Benchmark for C5H4MnN2O5 (P21)

Volume. Calculations give 10.13 Å³/atom with r²SCAN+rVV10. Experiment gives 10.62 Å³/atom (293 K, diffraction).